Computed values

Within GGA-PBEsol, LaLiGa in P6_3/mmc is found to have an atomic volume of 22.3 Å3/atom. Within r2SCAN meta-GGA, AgMnPO5 in P-1 is found to have an atomic volume of 10.9 Å3/atom. Within SevenNet-0 (machine-learned potential), Sr2RuZnO6 in I4/m is found to have an atomic volume of 12.7 Å3/atom. Ba4Sr6PdAu in Pmmm was studied in GGA-PBEsol, where its atomic volume equals 48.5 Å3/atom. Zr2PtCo3Si4 in P-4m2 was studied in PET-OMat-S (machine-learned potential), where its atomic volume equals 14.2 Å3/atom. O in P41212 was studied in rVV10 (remark: doubtful), where its atomic volume equals 17.6 Å3/atom. Ti6Co5Pd in Immm was studied in GGA-PBEsol, where its atomic volume equals 13.2 Å3/atom. Within HSE06 hybrid DFT, Sc3Co2Zn in P4/mmm (non-spin-polarized) is found to have an atomic volume of 16.2 Å3/atom. FeGa2 in P4/mmm was studied in GGA-PBEsol (remark: not the ground state; doubtful), where its atomic volume equals 14.8 Å3/atom. Within PET-OMAD-S+D3(BJ) (machine-learned potential), Li2TiCl6 in P-31m is found to have an atomic volume of 19.5 Å3/atom. Within PET-OMat-S (machine-learned potential), Ta8V3CrIr4 in Pm-3m is found to have an atomic volume of 15.9 Å3/atom. In4NPAs2 in P3m1 was studied in PET-MAD-S 1.6 (machine-learned potential), where its atomic volume equals 24.2 Å3/atom. Nb3Ru5Ir4 in Pmmm was studied in r2SCAN meta-GGA, where its atomic volume equals 14.6 Å3/atom. Within r2SCAN+D3(BJ)-ATM, C4H12I2CuN20 in P4nc is found to have an atomic volume of 12.3 Å3/atom. Within GGA-PBEsol, ordered Hf0.5Zr0.5O2 in I4_1/a (biaxially strained by +1% in the (001) plane) is found to have an atomic volume of 11.1 Å3/atom. Within BEEF-vdW, Hf3Ti3Ge2Si in P-62m is found to have an atomic volume of 17.6 Å3/atom. Within SevenNet-l3i5 (machine-learned potential), Ir3Ge4 in R-3m is found to have an atomic volume of 17.0 Å3/atom. Ag2SnSbSe4 in P2/m was studied in r2SCAN meta-GGA, where its atomic volume equals 23.4 Å3/atom. Within HSE06 hybrid DFT, PbSnS3 in Cmcm is found to have an atomic volume of 23.7 Å3/atom. Fe6NiPtN2 in I4/mmm was studied in GGA-PBEsol, where its atomic volume equals 10.7 Å3/atom. Within GGA-PBEsol, Mg2TiVIr2Zn2 in P-4m2 is found to have an atomic volume of 14.5 Å3/atom. Within OFR2, Ta2Co5NiAl4 in I4/mmm is found to have an atomic volume of 12.1 Å3/atom. Cd4ZnSeTe4 in I-4m2 was studied in Stillinger-Weber (force field), where its atomic volume equals 31.5 Å3/atom. Within r2SCAN+SOC, W3Si2 in P4/mbm (biaxially strained by -2% in the (001) plane) is found to have an atomic volume of 14.1 Å3/atom. ordered Hf0.5Ti1.5Sn in P-3m1 was studied in MS-B86bl, where its atomic volume equals 19.1 Å3/atom. Within r2SCAN meta-GGA, Tl4C2Te5Se in C2 is found to have an atomic volume of 32.2 Å3/atom. Within GGA-PBEsol, CsDyS2 in R-3m is found to have an atomic volume of 27.9 Å3/atom. Mg2BeCd3Te6 in P3m1 (biaxially strained by -1.5% in the (0001) plane) was studied in PET-MAD-S 1.6 (machine-learned potential), where its atomic volume equals 32.0 Å3/atom. Hf4AlC3 in P6_3/mmc (biaxially strained by -1% in the (11-20) plane) was studied in MACE-MPA-0 (machine-learned potential), where its atomic volume equals 14.4 Å3/atom. Within r2SCAN meta-GGA, ZnSiP2 in Pna21 (+0.75% uniaxial strain along [100]) is found to have an atomic volume of 19.0 Å3/atom. Within HSE06 hybrid DFT, lithium tantalate in Pnma (at 3 GPa) is found to have an atomic volume of 9.8 Å3/atom. Experimentally, LiTaO3 (R3c) at ambient pressure has a volume of 10.56 Å³/atom (diffraction). BaAl2ZrO6 in R32 was studied in rigid-ion Morse (force field), where its atomic volume equals 10.9 Å3/atom.